First-principles data

r2SCAN run on SiGe (Iba2), Al replacing Ge (Al_Ge), 1 of 16 replaced finished: density of states within about 0.4 eV of the Fermi level = 0.114 states/eV per atom
PBEsol run on Pd (palladium), (111) face, thickness t = 8.9 Å finished: density of states within about 0.2 eV of the Fermi level = 2.216 states/eV per atom
MS2 run on orthorhombic dinickel silicide, neutral Si-on-Ni antisite (Si_Ni) (site 1 of 2), supercell size: 24 atoms finished: density of states within about 0.4 eV of the Fermi level = 0.398 states/eV per atom
BLYP run on intermetallic Cu₅Zn (P-3m1), (10-10) face, thickness t = 6.6 Å (remark: doubtful: it includes the strain energy of another functional's geometry) finished: surface energy = 1.08 J/m²
vdW-DF-cx run on tungsten molybdenum sulfide WMoS₄ (Cm), sheet, 1L nanosheet (remark: doubtful: it includes the strain energy of another functional's geometry) finished: formation energy = -1.00 eV per atom
HSEsol run on InP (indium phosphide), (110) face, thickness t = 8.3 Å finished: ionization energy = 5.69 eV; vs experiment: ionisation energy = 5.69 eV ((110) face, photoelectric threshold)
PBE run on HfGeO4 (Cmmm), (100) surface, 6.5 Å film finished: ionization energy = 8.01 eV
LDA run on Ti₂CSi (Imm2), (100) face, thickness t = 7.3 Å finished: work function = 4.10 eV
LAK run on 4H-silicon carbide, neutral C vacancy (V_C) (site 2 of 2), supercell size: 32 atoms finished: calculated widest gap near the Fermi level = 0.966 eV, calculated gap between filled and empty levels = 0.000 eV; vs experiment: undoped SiC (4H, P63mc): band gap = 3.26 eV (below 5 K)
PBE+D3(BJ) run on Mg₂AsI (R3m) (remark: doubtful: it includes the strain energy of another functional's geometry) finished: formation energy = -0.63 eV per atom
HSE06 run on Bi₄Te₃S₃, sheet finished: electron affinity = 4.96 eV
MACE-MPA-0 (machine-learned potential) run on GeBiSbTe4 (R3m), sheet, 1 layer (remark: doubtful: it includes the strain energy of another functional's geometry) finished: formation energy = -0.17 eV per atom